## Ca3Cu4Sr (P3m1), substitutional silver impurity at the copper site (site 2 of 4), on 1 of 16 sublattice sites
MACE-MPA-0 (machine-learned potential) results
substitution energy: -0.1 eV

## Ba3CaRu2O9 (P63/mmc), neutral Ni interstitial, 30-atom cell, from the pure elements
r2SCAN+rVV10 results
remark: not the ground state
energy of formation: 1.4 eV

## AlInS2 (Ima2), (010) facet, 13.5 Å thick
HISS results
remark: doubtful: it includes the strain energy of another functional's geometry
surface energy: 0.4 J/m^2

## AlGa3P2Sb2 (R3m), substitutional germanium impurity at the gallium site (site 1 of 3), on 1 of 12 sublattice sites
SOGGA results
near-Fermi-level density of states (DOS, window half-width ≈ 0.4 eV): 0.115 states/eV per atom

## ZnIn2SiO6 (R-3)
evGW@r2SCAN results
theoretical largest gap near EF: 3.774 eV
theoretical gap between the highest occupied and lowest unoccupied levels: 3.774 eV

## S3TeW2 (C2/m), two-dimensional crystal, layer count 3
HISS results
electron band mass: 0.50 m_e

## BiCa2Pb2SSb (I4mm)
DFT (PBEsol) results
directional harmonic mean hole mass ⟨1/mh*⟩⁻¹: 0.381 m_e
Γ-point frequency of the computational cell's topmost phonon branch: 389.9 cm^-1

## CrV7 (I4/mmm), (100) facet, 10.4 Å thick
r2SCAN+rVV10 results
E_vac − EF: 5.0 eV

## AlPtRuTi (P4mm), (110) facet, 11.1 Å thick
MS1 results
near-Fermi-level density of states (DOS, window half-width ≈ 0.2 eV): 0.368 states/eV per atom

## In6P5As (P-4m2), Si substituting for P (site 3 of 3), 1 in 10
r2SCAN meta-GGA results
a-axis length: 4.193 Å
c: 17.99 Å
⟨dNN⟩ (dopant site, 4-fold coordination): 2.576 Å
relative variation of the volume per atom: 0.641 %

## Heusler TiCu2In (Fm-3m), neutral Ti-on-Cu antisite, 32-atom cell, from the pure elements
DFT (PBEsol) results
energy of formation: 0.8 eV

## monoclinic GaTe (C2/m), two-dimensional crystal, thickness 1 layer
r2SCAN+D3(BJ) results
mean nearest-neighbor separation: 2.540 Å
vertical distance between the top and bottom atoms: 5.399 Å
a-axis length: 4.084 Å
b: 23.47 Å

## Ba3IrO6 (C2/m)
PBEsol+SOC results
net magnetization: 0.2 μ_B/atom

## In4PAs2Sb (I-42m)
r2SCANh results
theoretical largest gap near EF: 0.592 eV
theoretical gap between the highest occupied and lowest unoccupied levels: 0.592 eV

## La4SbSe2S (Imma), (110) surface, 9.1 Å film
DFT (PBEsol) results
E_vac − EF: 2.8 eV

## YAP (AlO3Y)
DFT (PBEsol) results
bulk modulus: 203 GPa
observed: bulk modulus 192 GPa (GdFeO3-type perovskite, isothermal, from high-pressure compression)

## La3Rh2In3 (P-62m), (10-10) surface, 13.2 Å film
vdW-DF-cx results
E_vac − EF: 2.1 eV

## C3OTi4 (Pm-3m)
DFT (PBEsol) results
E_f: -1.4 eV atom⁻¹

## La2P4PtRh3 (C222), neutral carbon in an interstitial position, 30-atom cell, chemical potentials of the pure elements
r2SCAN+SOC results
remark: doubtful: it includes the strain energy of another functional's geometry
energy of formation: 2.2 eV

## KPF6 (R-3)
HSE06 hybrid DFT results
remark: doubtful
volume per atom: 14 A^3/atom
observed: KPF6 (Pa-3): volume 14.32 Å³/atom (diffraction)

## Ag4CaLaMg2 (R-3m)
HISS results
near-Fermi-level density of states (DOS, window half-width ≈ 0.4 eV): 0.465 states/eV per atom

## FeGaNi6 (P4/mmm), neutral gallium vacancy, 32 atoms per supercell
PBEsol+DMFT results
highest long-lived on-site d-electron moment in the paramagnetic (PM) phase: 2.538 μB
largest unscreened (instantaneous) d-shell local moment: 2.765 μB

## HfSbTi2 (Cmcm)
MS-PBEl results
remark: doubtful: it includes the strain energy of another functional's geometry
E_f: -0.4 eV atom⁻¹

## AgBaBiS3 (P2_1/m), (100) facet, 8.2 Å thick
DFT (PBEsol) results
electron affinity: 4.7 eV

## S5Se3TaW3 (P3m1), neutral tungsten vacancy (site 3 of 3), 36 atoms per supercell
SOGGA results
near-Fermi-level density of states (DOS, window half-width ≈ 0.4 eV): 0.360 states/eV per atom

## WMo4Se10 (Cm)
rVV10 results
remark: doubtful
electron band mass: 0.65 m_e

## Te4TiZr (P2/m), substitutional silver impurity at the zirconium site, on 1 of 4 sublattice sites
rVV10 results
near-Fermi-level density of states (DOS, window half-width ≈ 0.4 eV): 0.504 states/eV per atom

## AgCuHfIn (F-43m)
HSE06 hybrid DFT results
remark: doubtful: it includes the strain energy of another functional's geometry
E_f: -0.1 eV atom⁻¹

## Ag2BiInSn (P3m1)
r2SCAN+D3(BJ)-ATM results
volume per atom: 25 A^3/atom

## In3GaP4 (I-42m), (100) surface, 14.4 Å film
HSE06 hybrid DFT results
theoretical direct gap Eg,dir: 1.887 eV
observed: In0.75Ga0.25P (P63mc): band gap 1.6 eV (nanostructure, 10 K, photoluminescence assigned to band-to-band emission)

## Cr3Hf2Mn (R-3m)
LAK results
near-Fermi-level density of states (DOS, window half-width ≈ 0.4 eV): 0.638 states/eV per atom

## Br4Cl2RuTl2 (C2/m), (001) facet, 5.8 Å thick
BLYP+SOC results
remark: doubtful: it includes the strain energy of another functional's geometry
surface energy: 0.0 J/m^2